Simulation summary

| formula | symmetry | system | functional | remark | result | measured |
|---|---|---|---|---|---|---|
| Ta₂O₅ | C2/m, monoclinic | at 3 GPa | DFT-PBEsol | - | min. optical phonon freq. at Γ (imag. as negative) -104.5 cm⁻¹; mean clamped-ion dielectric constant 5.438; directionally averaged long-wavelength refractive index 2.332 | Ta2O5 (phase not stated) at ambient pressure: electronic permittivity = 4.84 (from refractive index squared), refractive index = 2.24 (single crystal, at 514.5 nm) |
| Ga₃AlAs₂Sb₂ | P3m1, trigonal | -3% biaxial strain in the (11-20) plane | DFT-PBEsol | - | theoretical Eg 0.00 eV | - |
| SmRh₃C | Pm-3m, cubic | - | HISS | - | magnetic moment 1.02 μB/atom | - |
| RbMgH₂F | P4/mmm, tetragonal | - | WC | - | conduction-band effective mass 0.37 m_0 | - |
| In₄Al₃N₂Sb₅ | R3m, rhombohedral | - | DFT-PBEsol | - | theoretical Eg 0.00 eV | - |
| TlGaCl6 | R-3 | - | DFT-PBEsol | - | formation energy -0.86 eV per atom | - |
| Li₂InGaS₃Se | P1, triclinic | - | DFT-PBEsol | - | mean clamped-ion dielectric constant 5.343; directionally averaged long-wavelength refractive index 2.312 | - |
| GaAl3N3P | Cm | - | HISS | without LO-TO splitting | highest-frequency Γ mode without LO–TO splitting 690 cm⁻¹ | - |
| ordered Cd₀.₂₅Zn₀.₇₅O | Amm2, orthorhombic | - | HISS | - | theoretical smallest valence-to-conduction band gap at the same k-point 2.764 eV | Cd0.25Zn0.75O (alloy, P63mc): band gap = 2.46 eV (film, near-band-edge luminescence) |
| SrCaNCl | R-3m, rhombohedral | - | DFT-PBEsol | - | conduction-band effective mass 0.55 m_0 | - |
| Cu₅Ge | Cmmm, orthorhombic | - | DFT-r2SCAN | - | volumetric mass density 8.977 g/cm3; average nearest-neighbour interatomic distance 2.538 angstrom; cell length a 3.671 angstrom; cell parameter along the b axis 10.72 angstrom; c-axis lattice parameter 3.669 angstrom; ⟨d⟩ from the Ge site to its 12 NNs 2.580 angstrom | - |
| MgV₂Te₄ | C2/m, monoclinic | - | DFT-PBEsol | - | min. optical phonon freq. at Γ (imag. as negative) 79.00 cm⁻¹ | - |